cadmium titanium chloride CdTiCl₆ (C2) | PBE+D3(BJ) (remark: doubtful) | directionally averaged hole effective mass (harmonic mean): 1.871 m₀
indium aluminum arsenide InAl₃As₄ (I4/mmm), point defect Si_Al (site 2 of 2), 1 of 12 replaced | DFT (PBEsol) | near-Fermi-level density of states (DOS, window half-width ≈ 0.4 eV): 0.388 states/eV per atom
WHfO4 (Pmmm), (100) surface, 7.6 Å film | PET-OMAD-S (machine-learned potential) | surface formation energy: 1.59 J m-2
tetragonal perovskite barium titanium oxide | DFT (PBE) (remark: doubtful) | c lattice constant: 4.182 angstrom; vs lab value: a = 3.992, c = 4.036 Å (tetragonal, bulk)
BaAl4 (I4/mmm), (100) surface, 9.0 Å film | DFT (PBEsol) | average distance from each atom to its closest neighbor: 2.835 angstrom | slab thickness between the outermost nuclei: 7.014 angstrom | minimum distance between any two atoms: 2.647 angstrom
low quartz (silicon(IV) oxide) | DFT (PBEsol) | electron band mass: 0.50 m₀; vs lab value: SiO2 (amorphous): electron mass = 0.5 m_e (film, tunnelling effective mass, thermally grown thin oxide, Fowler-Nordheim tunnelling)
GaAl2P3 (I-4m2), (100) surface, 7.8 Å film | DFT (PBE) | surface formation energy: 0.83 J m-2
hexagonal pentatantalum trisilicide (P6₃/mcm), point defect Nᵢ[0], 32-atom cell, Ta-rich growth conditions | DFT (PBE) (remark: doubtful: it includes the strain energy of another functional's geometry) | formation energy E_f: -3.55 eV
hexagonal trisodium antimonide (P6₃/mmc), (0001) surface, 4.8-Å-thick slab | MACE-MPA-0 (machine-learned potential) | surface formation energy: 0.24 J m-2
TaVN2 (P-6) | DFT-LDA | formation energy: -1.76 eV per atom
HfTi2N3 (P-3m1), (10-10) surface, 10.6 Å film | DFT (PBEsol) | work function φ: 4.09 eV
willemite-II trisilicon tetranitride, point defect V_Si[0], supercell of 28 atoms | r2SCAN meta-GGA | average nearest-neighbor outward relaxation at the defect site: 0.131 angstrom | max. displacement of host atoms: 0.151 angstrom
tripotassium phosphide (K₃P) (P6₃/mmc), (0001) surface, 19.4-Å-thick slab | RPBE | calculated band gap: 0.43 eV
GeHf₂N₈Si₃ (Pm) | MACE-MPA-0 (machine-learned potential) | B0: 153 GPa
double perovskite AgCs₂F₆In (Fm3̄m), (110) surface, 12.7-Å-thick slab | HSE06@PBE | calculated minimum direct band gap: 4.166 eV
zinc-blende gallium(III) antimonide (F4̄3m), (110) surface, 4.4-Å-thick slab | DFT (PBE) | VBM depth below vacuum: 4.85 eV; vs lab value: ionisation energy = 4.76 eV (single crystal, (110) face, photoelectric threshold)
GeSc₂SeTe₃ (Imm2), (100) surface, 5.7-Å-thick slab | DFT (PBEsol) | average distance from each atom to its closest neighbor: 2.665 angstrom | slab thickness between the outermost nuclei: 3.834 angstrom | minimum distance between any two atoms: 2.513 angstrom
GeSiTiZr (Pm), point defect V_Ti[0] (site 4 of 4), supercell of 32 atoms | DFT (PBEsol) | average nearest-neighbor outward relaxation at the defect site: -0.070 angstrom | max. displacement of host atoms: 0.150 angstrom
YScIn2N4 (Cm) | r2SCAN meta-GGA (remark: doubtful: it includes the strain energy of another functional's geometry) | formation energy: -1.00 eV per atom
AsFe₂Li₂P (P4mm), point defect Co_Fe, 1 of 8 replaced | DFT (PBEsol) | lattice parameter a: 3.698 angstrom | c lattice constant: 5.924 angstrom | mean dopant-site bond length (CN = 4): 2.253 angstrom | change in average atomic volume: -0.101 %
niobium(IV) sulfide (NbS₂) (P3̄m1), free-standing 2D crystal, 1 layer thick | rSCAN | near-Fermi-level density of states (DOS, window half-width ≈ 0.2 eV): 0.574 states/eV per atom
AsGaInSb (Pmm2) | DFT (PBE) | formation energy: -0.17 eV per atom
Ti2CN (R-3m), (11-20) surface, 7.5 Å film | DFT-LDA | average distance from each atom to its closest neighbor: 2.020 angstrom | slab thickness between the outermost nuclei: 6.032 angstrom | minimum distance between any two atoms: 1.957 angstrom
hafnium titanium sulfide Hf₃TiS₈ (P2/m), point defect V_S[0] (site 2 of 3), 24-site supercell, all Δμ = 0 relative to the elemental phases | PET-OMat-S+D3(BJ) (machine-learned potential) | formation energy E_f: 2.84 eV
LuAlO3 (Cm), neutral Lu vacancy (7-fold site), 30-atom cell, from the pure elements | DFT (PBE) | formation energy E_f: 11.73 eV
MoS₂Se₂Ti (P6̄m2), point defect In_Ti, 1 of 4 replaced | PBE+D3(BJ) | lattice parameter a: 3.328 angstrom | c lattice constant: 12.07 angstrom | mean dopant-site bond length (CN = 6): 2.586 angstrom | change in average atomic volume: 2.444 %
CdI2-type iron dibromide | rev-vdW-DF2 | atomic volume: 24.2 A^3/atom; vs lab value: volume = 25.63 Å³/atom (293 K, diffraction)
In2GaB3Al2P8 (Pm) | r2SCAN meta-GGA | atomic volume: 18.0 A^3/atom
MgZnSiGeO6 (R3), neutral Ge vacancy, 40-atom cell | DFT (PBE) | total spin magnetic moment of the cell: 4 Bohr magnetons | largest atomic spin magnetic moment: 0.444 Bohr magnetons
CsCl-type TiZn, (110) surface, 4.4-Å-thick slab | optB88-vdW | work function φ: 4.41 eV
SSb₄Se₅, free-standing 2D crystal | HSE03 | VBM depth below vacuum: 6.01 eV
sodium lithium niobium oxide NaLiNb₂O₆ (R3), point defect Na_Li[0], supercell of 40 atoms | PW91 | calculated widest band gap in the vicinity of the Fermi level: 3.922 eV | calculated HOMO-LUMO gap: 3.922 eV